formula & symmetry & system & functional & remark & result & expt. \\
\hline
ScGe$_2$SbS$_5$ & P3m1 & - & LDA & - & harmonic mean of the directional hole effective masses 1.086 m0; Hill-averaged shear modulus G$_H$ 36.22 GPa; VRH-averaged elastic modulus E 89.67 GPa; stiffness matrix element C11 122.2 GPa; stiffness matrix element C12 34.67 GPa & - \\
SnGe$_2$O$_6$ & C2/c & ε$_{biax}$ = -0.5% in the (001) plane & rigid-ion Morse (force field) & - & min. optical phonon freq. at Γ (imag. as negative) 108.9 cm-1 & - \\
Fe$_7$O$_8$ (iron oxide) & R-3m & under uniaxial strain of -1.5% in the [0001] direction & PBEsol & - & volume per atom 9.8 Å³ per atom & - \\
MnFe intermetallic & P4/mmm & - & CHGNet 0.3.0 (machine-learned potential) & without LO-TO splitting & highest optical phonon frequency at Γ 161 cm-1 & - \\
ScNb$_3$ intermetallic & P2/m & under uniaxial strain of -3% in the [100] direction & PBEsol & - & longest center-to-vertex distance in the Nb coordination polyhedron 3.521 Å; avg. transverse strain ε$_T$ 1.165 % & - \\
SiGe & P-3m1 & under uniaxial strain of -4.5% in the [0001] direction & PBEsol & - & min. optical phonon freq. at Γ (imag. as negative) 53.51 cm-1 & - \\
AuSe2NbO7 & Cmcm & on the lattice of AgSe2NbO7 & HSE06 & - & computed smallest valence-to-conduction band gap at the same k-point 1.882 eV & - \\
face-centered cubic silver & - & under uniaxial strain of +2.4% in the [110] direction & PBE & doubtful: the differences between the cells may be largely numerical noise or rounding & average DOS within approximately ±0.2 eV of the Fermi level 0.279 states/eV per atom; Fermi velocity averaged over the Fermi surface 13.88 10⁵ m/s & - \\
platinum diselenide (PtSe$_2$) & - & nanosheet & PBE & without LO-TO splitting & highest optical phonon frequency at Γ 227 cm-1 & - \\
Na$_4$SnO$_3$ (sodium tin oxide) & Cc & - & r²SCAN & - & lattice constant a 5.785 Å; lattice constant b 16.59 Å; lattice parameter c 5.851 Å; density ρ 3.258 g cm⁻³; mean nearest-neighbour (NN) spacing 2.166 Å; β (conventional cell) 110.1 deg & - \\
CdC$_2$Se$_2$ & Pc & - & PBEsol & - & lattice constant a 5.318 Å; lattice constant b 4.625 Å; lattice parameter c 7.027 Å; density ρ 5.782 g cm⁻³; mean nearest-neighbour (NN) spacing 1.846 Å; β (conventional cell) 102.0 deg & - \\
TiVWGe$_6$ (titanium vanadium tungsten germanide) & P2 & - & MACE-MPA-0 (machine-learned potential) & - & volume per atom 15.3 Å³ per atom & - \\
Ga$_2$AlBN$_4$ & R3m & - & PBEsol & - & volume per atom 9.8 Å³ per atom & - \\
rhombohedral bismuth ferrite & R3c & +3% strain along the [0001] axis, no transverse cell relaxation & HSE03 & not the ground state & magnetization M 1.00 μ_B/atom & BiFeO3 (perovskite): saturation moment per atom = 0.01 μB (in a saturating field, 5 K, weak ferromagnetism of canted antiferromagnet, epitaxial film, SQUID magnetometry) \\
zinc-blende AlP & F-43m & -0.8% biaxial strain in the (001) plane & HSE06 & - & computed smallest valence-to-conduction band gap at the same k-point 4.044 eV & unstrained AlP (F-43m): smallest direct gap = 3.62 eV (experimental value from Madelung's handbook) \\
W$_2$MoReS$_8$ (tungsten molybdenum rhenium sulfide) & P3m1 & - & rev-vdW-DF2 & - & average DOS within approximately ±0.4 eV of the Fermi level 0.250 states/eV per atom & - \\
MgCdGa$_4$O$_8$ (magnesium cadmium gallium oxide) & F-43m & - & GFN1-xTB (tight binding) & - & min. optical phonon freq. at Γ (imag. as negative) 66.74 cm-1 & - \\
MgGeN2 & R3m & - & PET-OMAD-S+D3(BJ) (machine-learned potential) & without LO-TO splitting & highest optical phonon frequency at Γ 826 cm-1 & - \\
MgSc$_2$C$_2$ (magnesium scandium carbide) & P-6m2 & ε$_{biax}$ = -0.5% in the (0001) plane & PBE & - & out-of-plane strain ε$_⊥$ for the (0001) orientation 0.126 % & - \\
ZnC$_2$Se$_2$ & Pc & - & PBEsol & - & volume per atom 15.1 Å³ per atom & - \\
Pb$_4$Zr$_2$Sb$_2$O$_{13}$ & Imm2 & under 9 GPa pressure & HSE06@PBE & - & computed smallest valence-to-conduction band gap at the same k-point 3.452 eV & - \\
NbMo$_4$ intermetallic & Fmmm & - & PET-MAD-S 1.6 (machine-learned potential) & - & heat of formation -0.03 eV/atom & - \\
Sr$_2$SnTiO$_6$ (strontium tin titanium oxide) & P4/mmm & - & HSEsol & - & computed electronic band gap 3.44 eV & - \\
NbW3S8 & Pmm2 & -1.2% uniaxial strain along [001] & PBE+D3(BJ) & - & longest center-to-vertex distance in the S coordination polyhedron 2.441 Å; avg. transverse strain ε$_T$ 0.192 % & - \\
Ge$_3$Sb$_2$Se$_3$Te$_3$ & C2/m & (001) biaxial strain, ε$_∥$ = +2.4%, ε$_⊥$ = 0 & PBEsol & - & mean nearest-neighbour (NN) spacing 2.801 Å; shortest Te–neighbor distance in the first coordination shell 2.877 Å; longest center-to-vertex distance in the Te coordination polyhedron 3.080 Å & - \\
SnGePCl & - & nanosheet, +2.25% equibiaxial in-plane strain & rev-vdW-DF2 & - & strain energy per atom 4.532 meV atom⁻¹; average in-plane stress σ$_{2D}$ (+ tensile, − compressive) 1.248 N/m & - \\
Ge$_2$ZrO$_6$ & Immm & - & PBEsol & - & effective mass of electrons 0.24 m0 & - \\
ZrTaC$_2$ (zirconium tantalum carbide) & R-3m & - & MS2 & - & average DOS within approximately ±0.4 eV of the Fermi level 0.267 states/eV per atom & - \\
CrCoCuPb intermetallic & F-43m & - & PBE & doubtful & density ρ 10.40 g cm⁻³; mean nearest-neighbour (NN) spacing 2.705 Å; lattice constant a 6.246 Å; average nearest-neighbor distance at the 8-coordinate Cr site 2.705 Å & - \\
HfTiO4 & P-4m2 & - & PW91 & - & computed electronic band gap 2.40 eV & HfTiO4 (orthorhombic, Pbcn): optical gap = 3.42 eV (nanostructure, nanocrystalline sputtered film, allowed indirect transition, optical transmission) \\
HfReSe$_4$ (hafnium rhenium selenide) & P2/m & under 4 GPa pressure & LAK & - & average DOS within approximately ±0.2 eV of the Fermi level 0.431 states/eV per atom & - \\
Co$_2$GePd$_2$Si$_5$ & P4mm & - & r²SCAN & - & volume per atom 13.0 Å³ per atom & - \\